Computed values

SrTiN2 (P4/nmm) by r2SCAN meta-GGA → V/N 14.5 A^3/atom
Sr6ScGa(BO3)6 (R-3) by r2SCAN meta-GGA → V/N 11.9 A^3/atom
Gd2CuO4 (gadolinium cuprate) (I4/mmm) by r2SCAN+U → V/N 12.8 A^3/atom; vs observed: volume = 12.75 Å³/atom (diffraction)
Li3Nb4O12 (P1) by r2SCAN meta-GGA → V/N 11.3 A^3/atom
MgSnAsP (I212121) by HSE06 hybrid DFT → V/N 26.2 A^3/atom
CdZnSe2 (P-4m2) by r2SCAN+rVV10 → V/N 25.3 A^3/atom
BaCd (Pm-3m) by r2SCAN+rVV10 → V/N 37.0 A^3/atom
HoRu2B2 (Fddd) by r2SCAN meta-GGA → V/N 14.1 A^3/atom
Bi4Te5S (Cm) by HSE06+D3 → V/N 31.2 A^3/atom
Y2HfO5 (Pnma) by r2SCAN meta-GGA → V/N 11.7 A^3/atom
CaAl2Ge2O8 (P-1) by r2SCAN+rVV10 → V/N 13.6 A^3/atom
orthorhombic LaScO3 (Pnma) by r2SCAN+rVV10 → V/N 13.2 A^3/atom; vs observed: volume = 13.31 Å³/atom (diffraction)
Ti5Be3 (P4/mmm) by r2SCAN meta-GGA → V/N 13.9 A^3/atom
ZrBi2 (I4/mmm) by r2SCAN+rVV10 → V/N 25.6 A^3/atom
Mg2SnO4 (magnesium orthostannate) (Cmc21) by r2SCAN0 → V/N 10.4 A^3/atom
ScSbSe2 (R-3m) by r2SCAN+rVV10 → V/N 26.4 A^3/atom